Computed values

ordered AgIn<sub>0.5</sub>Ga<sub>0.5</sub>TeSe [C2, No. 5] by r²SCAN+rVV10 -> heat of formation -0.40 eV per atom
SrAu<sub>2</sub>F<sub>8</sub> [I422, No. 97] by r²SCAN -> heat of formation -2.08 eV per atom
tungsten diselenide [P6<sub>3</sub>mc, No. 186] by r²SCAN+rVV10 -> heat of formation -0.61 eV per atom [observed: WSe2 (P63/mmc): formation enthalpy -185.3 kJ/mol, or -0.6402 eV/atom (298 K)]
Pr<sub>2</sub>SiO<sub>4</sub>(CN<sub>2</sub>) [P-1, No. 2] by r²SCAN -> heat of formation -2.54 eV per atom
KYS<sub>2</sub> [R-3m, No. 166] by r²SCAN+rVV10 -> heat of formation -2.21 eV per atom
MgFeCr<sub>4</sub>O<sub>8</sub> [Cm, No. 8] by r²SCAN+U -> heat of formation -2.39 eV per atom
AlAsO4 [I-4] by r²SCAN -> heat of formation -2.16 eV per atom [observed: AlAsO4 (P3121): formation enthalpy -2.4721 eV/atom (298.15 K)]
Gd<sub>5</sub>V<sub>2</sub>O<sub>12</sub> [C2, No. 5] by r²SCAN+U -> heat of formation -3.43 eV per atom
LaCrOS<sub>2</sub> [Pnma, No. 62] by r²SCAN -> heat of formation -2.29 eV per atom
orthorhombic potassium cadmium fluoride by r²SCAN -> heat of formation -2.71 eV per atom
defect zinc-blende Si<sub>3</sub>P<sub>4</sub> by r²SCAN -> heat of formation -0.14 eV per atom
PbTm2S4 [Pnma] by r²SCAN -> heat of formation -1.92 eV per atom
Pr<sub>3</sub>WO<sub>6</sub>Cl<sub>3</sub> [P6<sub>3</sub>/m, No. 176] by r²SCAN -> heat of formation -3.12 eV per atom
AuInS<sub>2</sub> [R-3m, No. 166] by r²SCAN -> heat of formation -0.53 eV per atom
Ba<sub>2</sub>NiTe<sub>4</sub>O<sub>10</sub>Cl<sub>2</sub> [P-1, No. 2] by r²SCAN+U -> heat of formation -1.76 eV per atom
yttrium oxyfluoride [Pbca, No. 61] by r²SCAN -> heat of formation -4.19 eV per atom [observed: YOF (R-3m): formation enthalpy -1235 kJ/mol (powder, 298 K, oxide melt drop solution calorimetry)]